Fe4Si3Ge3 in C222, No. 21 (uniaxial [001] strain of +0.75%) was studied in PBEsol, where its energy relative to the unstrained structure equals 0.495 meV atom⁻¹ and its σ_uniaxial (tensile > 0) equals 1.769 GPa.

Within HSE06+D3, COTe in R3m, No. 160 is found to have a volume per atom of 30.2 Å³/atom.

Co4Pd3Pt2 in C2/m was studied in PET-OMat-S (machine-learned potential) (remark: without LO-TO splitting), where its highest phonon wavenumber at q = 0 (without LO–TO splitting) equals 219 cm^-1.

When PuSb (Fm-3m) is measured, the saturation moment per atom is 0.34 μB (single crystal, 5 K, SQUID magnetization). PuSb in Fm-3m, No. 225 was studied in LDA (VWN), where its magnetic moment equals 2.50 Bohr magnetons per atom.

Within r2SCAN, Na2AgCl3 in P-3m1, No. 164 (remark: doubtful) is found to have a direction-averaged hole mass mh (harmonic mean) of 2.048 m0.

Measurements on SrMoO4 (I41/a) find a formation enthalpy of -1561.1 kJ/mol (298 K). SrMoO4 in I4/mcm was studied in r2SCAN, where its formation enthalpy equals -2.74 eV per atom.

Within TM, Sb5BP6 in C2/m, No. 12 is found to have a N(E) within ~0.4 eV of EF of 0.224 states/eV per atom.

Ta5Ru in Cmmm (+1.5% shear strain between [010] and [100]) was studied in r2SCAN, where its N(E) within ~0.2 eV of EF equals 0.737 states/eV per atom, its energy relative to the unstrained structure equals 0.715 meV atom⁻¹ and its shear stress τ equals 0.939 GPa.

Ga3In2N5 in Cm, No. 8 was studied in PET-OMat-S (machine-learned potential), where its volume per atom equals 13.4 Å³/atom.

Hg3Mg2Te5 in I-4m2, No. 119 was studied in PBEsol, where its k (193 nm) equals 2.308.

Within PBEsol, AlVCu in I4mm, No. 107 is found to have a N(E) within ~0.2 eV of EF of 0.548 states/eV per atom and an average vF of 3.268 10⁵ m/s.

BiCuRb5P in R3m, No. 160 was studied in TASK, where its computed minimum direct band gap equals 2.289 eV.

Experimentally, AlWO4 (C2/m) at ambient pressure has a volume of 9.78 Å³/atom (diffraction). Within r2SCAN, AlWO4 in Immm, No. 71 (pressure: 15 GPa) (remark: doubtful: the cells may differ in a second way, such as a distortion that only some of them made, so their differences needn't come from the stated change) is found to have a volume per atom of 9.6 Å³/atom.

Within HSE06, BaHOBr in P6_3mc, No. 186 is found to have a computed band-gap energy of 5.86 eV.

Within rev-vdW-DF2, Ba2LaTaO6 in R-3 (at 6 GPa) is found to have a direction-averaged hole mass mh (harmonic mean) of 1.471 m0.

PdCu2Si in I4/mmm was studied in PET-OMat-S (machine-learned potential) (remark: without LO-TO splitting), where its highest phonon wavenumber at q = 0 (without LO–TO splitting) equals 227 cm^-1.